Computed values

crystal & space group & system & functional & remark & result & experimental value \\
\hline
Y3ZnIn2Al3 & P-62m & - & optPBE-vdW & - & formation energy per atom -0.45 eV atom⁻¹ & - \\
TaRuIrCu & Pmmm & - & GGA-PBEsol & - & electrical resistivity at 300 K 23.2 uOhm cm & - \\
LuAu₄ & I4/mmm, tetragonal & - & r²SCAN & - & bulk elastic modulus 124 GPa & - \\
chalcopyrite zinc germanium arsenide & - & +3.6% (001) biaxial strain & GGA-PBEsol & - & V/N 23.1 A^3/atom & unstrained ZnGeAs2 (I-42d): volume = 22.40 Å³/atom (diffraction) \\
Cd₄HgSSe₄ & R3m, rhombohedral & - & PET-OMat-S (machine-learned potential) & without LO-TO splitting & maximum zone-center phonon frequency (no LO-TO splitting) 255 cm⁻¹ & - \\
Pb₂Sn₂HgTe₅ & Cm, monoclinic & - & PET-MAD-S 1.6 (machine-learned potential) & - & wavenumber of the lowest-lying optical phonon at the Brillouin zone centre (negative if imaginary) 14.85 cm⁻¹ & - \\
Y₂BiO₂ & I4/mmm, tetragonal & - & rev-vdW-DF2 & - & V/N 20.4 A^3/atom & - \\
HgInAlTe₄ & I4̄, tetragonal & - & optB88-vdW & - & second-order elastic constant C13 33.53 GPa; second-order elastic constant C33 50.09 GPa; second-order elastic constant C44 23.42 GPa; Poisson's ratio νH in the Hill approximation 0.316; aggregate compressional wave velocity VP 3.174 km/s; polycrystalline transverse sound velocity 1.646 km/s & - \\
KGaPH & P3m1 & - & r²SCAN & - & calculated band-gap energy 2.34 eV & - \\
MgCd₂ZnO₄ & R3m, rhombohedral & +3.6% [0001]/[112̄0] shear strain & HSE & - & average nearest-neighbor distance ⟨dNN⟩ 2.041 Å; smallest first-neighbour distance of oxygen 1.946 Å; distance from O to its farthest first-shell neighbor 2.196 Å & - \\
β-indium monoselenide & - & - & RS-DDH & - & calculated smallest direct gap 1.272 eV & band gap = 1.34 eV (12 K, photoluminescence) \\
Ba₂CaMoO₆ & C2/m, monoclinic & - & r²SCAN & - & wavenumber of the lowest-lying optical phonon at the Brillouin zone centre (negative if imaginary) 25.37 cm⁻¹ & - \\